First-principles data

LAK predicts that C15 ZrMo2 (Fd-3m) has a volume of 19.0 Å³ per atom. As measured, it has a volume of 17.92 Å³/atom (diffraction).
B3LYP gives O'3-sodium nickelate (#12) a computed least direct gap of 2.76 eV.
DFT-HSE06 predicts that Pb4(BO3)2(SO4) (#14) has a volume of 15.1 Å³ per atom. Experiment gives Pb4(BO3)2(SO4) (P21/c) a volume of 14.55 Å³/atom (294 K, diffraction).
PBE+D3 gives alpha-SnS (Pnma) a volume of 23.8 Å³ per atom. In experiments on it, the volume is 24.19 Å³/atom (diffraction).